trigonal In3AlGa2P6 (P31m), (0001) biaxial strain, ε = +2% | DFT (PBEsol) | hole mass (harmonic mean over directions) 0.215 m_e | energy relative to the unstrained cell 8.765 meV/atom | mean in-plane stress, positive in tension 2.982 GPa
hexagonal LaCrGe3 (P6_3/mmc), -1.5% uniaxial deformation along [11-20] | DFT (PBE) | net magnetic moment 0.3 μB per atom [expt.: unstrained LaCrGe3 (hexagonal, P63/mmc): saturation moment per atom 0.25 μB]
InTe (Fm-3m), at 4 GPa | PBE+D3 | density of states within about 0.2 eV of the Fermi level 0.435 states/eV per atom
monoclinic InS (C2/m), (010) biaxial strain, ε = +3% | PBE+D3(BJ) | lowest optical phonon at the zone centre (negative if imaginary) 57.93 cm⁻¹
rocksalt BN | HSE06@PBE | calculated band gap 2.2 eV [expt.: BN (hexagonal, P63/mmc): band gap 5.97 eV (single crystal)]
hexagonal AuTlGe (P6_3mc) | r2SCAN meta-GGA | density of states within about 0.2 eV of the Fermi level 0.413 states/eV per atom
trigonal In2AlN3 (P-3m1), P = 4 GPa | DFT (PBE) | lattice constant a 3.157 Å | lattice constant c 7.825 Å | density 7.345 g/cm³ | mean distance to the nearest neighbour 2.207 Å | shortest distance from Al to its first shell of neighbours 2.125 Å | longest distance from Al to its first shell of neighbours 2.125 Å
trigonal PdNiCu2Sn4 (P-3m1), at the lattice parameters of PdNiAu2Sn4 | vdW-DF-C09 | density of states within about 0.2 eV of the Fermi level 0.434 states/eV per atom
hexagonal SiC (P-6m2), relaxed from P-6m2 | GFN1-xTB (tight binding) | calculated band gap 2.2 eV [expt.: SiC (phase not stated): band gap 2.3 eV (298 K, one of two polymorphs)]
Sn7Si5 (P3m1) | BLYP (remark: doubtful: the k-mesh, or the interpolation on it, may be too coarse) | density of states within about 0.4 eV of the Fermi level 0.174 states/eV per atom
tetragonal WGeSi (I4mm) | DFT (PBE) | density of states within about 0.2 eV of the Fermi level 0.177 states/eV per atom | mean Fermi velocity 4.779 10⁵ m/s
orthorhombic MnS2 (Pnnm) | rev-vdW-DF2 (remark: not the ground state) | largest spin moment on one atom 0.974 μB | energy relative to the pyrite structure -82.60 meV/atom [expt.: MnS2 (Pa-3): ordered moment 5 μB (for Mn, 4.2 K)]
tetragonal Si2CGe (P-4m2) | LAK | calculated band gap 0.4 eV
rhombohedral Sr2HgB2O6 (R-3m), (0001) biaxial strain, ε = -2% | r2SCAN meta-GGA | energy relative to the unstrained cell 8.905 meV/atom | mean in-plane stress, positive in tension -5.312 GPa
trigonal ordered InP0.5Sb0.5 (P3m1) | PET-MAD-S 1.6 (machine-learned potential) | shear modulus (Hill average) 23.44 GPa | Young's modulus (Hill average) 61.04 GPa | elastic constant C11 82.81 GPa | elastic constant C12 36.22 GPa | elastic constant C13 30.45 GPa | elastic constant C33 104.5 GPa
tetragonal Sr2HfSnO6 (I4/m), +2% uniaxial deformation along [110] | DFT (PBE) | calculated band gap 4.4 eV